Calculated properties

1. Sm3S4 [No. 220]: DFT-r2SCAN volume per atom 21.8 A^3/atom; vs experimental value: volume = 22.40 Å³/atom (diffraction)
2. Sm2NiGeRu2O12 [No. 149]: r2SCAN+rVV10 volume per atom 12.1 A^3/atom
3. HfMoMn4 [No. 216]: DFT-PBEsol volume per atom 12.7 A^3/atom
4. CaMg3Nb5 [No. 12]: DFT-r2SCAN volume per atom 21.9 A^3/atom
5. PdGa2O3 [No. 6]: DFT-r2SCAN volume per atom 11.5 A^3/atom
6. LiCu3Ga4S8 [No. 81]: DFT-r2SCAN volume per atom 18.9 A^3/atom
7. GaSb [No. 166]: r2SCAN+rVV10 volume per atom 28.5 A^3/atom
8. Ni2ScO3 [No. 11]: r2SCAN+U volume per atom 11.3 A^3/atom
9. Zr2O3(CO3) [P21/c]: r2SCAN+rVV10 volume per atom 10.9 A^3/atom
10. SrIn2WTe6 [No. 1]: DFT-r2SCAN volume per atom 35.1 A^3/atom
11. Y4BiO4I [No. 65]: DFT-r2SCAN volume per atom 19.8 A^3/atom
12. Ga3Bi5 [No. 12]: r2SCAN+rVV10 volume per atom 29.1 A^3/atom